Computed values

At the HSE06 hybrid DFT level, the (001) surface of PdSbF6 (Fm-3m) (12.5 Å film) shows a vacuum work function of 6.52 eV.
At the r2SCAN meta-GGA level, a (110)-oriented film of Pt2YCa (~10 Å thick, indexed on the ordered crystal's axes, outermost Ca replaced by Ba) shows a vacuum work function of 2.47 eV.
At the r2SCAN meta-GGA level, Au_Cd in CdCN2 (cadmium cyanamide) (R-3m) (substitution level 1/8) shows an a-axis length of 3.544 angstrom, a c lattice constant of 14.55 angstrom, a ⟨d⟩ from the doped site to its 6 NNs of 2.442 angstrom and a relative change in mean atomic volume of 0.360 %.
At the r2SCAN meta-GGA level, a CuNb2Si2(010) slab (Immm) (film 12.9 angstroms in thickness) shows a DOS within ~0.2 eV of EF of 0.545 states/eV per atom.
According to r2SCAN meta-GGA, InPt2Ba (R-3m) has a DOS within ~0.2 eV of EF of 0.393 states/eV per atom and a Fermi-surface average of vF of 5.859 10⁵ m/s.
At the r²SCAN+SOC level, Ti3N (R-3c) shows a DOS within ~0.4 eV of EF of 0.725 states/eV per atom.
At the vdW-DF2 level, a LaBrI2(010) slab (P2_1/m) (film 11.4 angstroms in thickness) shows an electron affinity χ of 4.28 eV.
According to r2SCAN meta-GGA, a ZrSnBr6(11-20) slab (R-3) (film 10.2 angstroms in thickness) has a surface energy per unit area of 0.15 J/m^2.
According to r²SCAN+D3(BJ), Mo4TiS8Se2 (Cm) has a volume of 18.5 Å³/atom.
At the r2SCAN meta-GGA level, the (010) surface of Zr6N5O (C2/m) (4.8 Å film) shows an average nearest-neighbour interatomic distance of 2.211 angstrom, a height difference between the highest and lowest nuclei in the film of 3.093 angstrom and a shortest nearest-neighbor distance of 2.178 angstrom.
At the rMS-RPBEl level, D019 Fe3Ge (P6_3/mmc) shows a DOS within ~0.4 eV of EF of 0.601 states/eV per atom, a spin polarization near the Fermi level of -13.54 % and a largest local spin magnetic moment μ_spin of 2.353 Bohr magnetons. Measurements on Fe3Ge (P63/mmc) find an ordered moment of 2 μB (hexagonal kagome, Mn3Sn type, for Fe).
At the HSE06 hybrid DFT level, Nb substituting for Zr in Zr2WGe2 (P4/mbm) (1 in 12) shows a DOS within ~0.4 eV of EF of 0.284 states/eV per atom.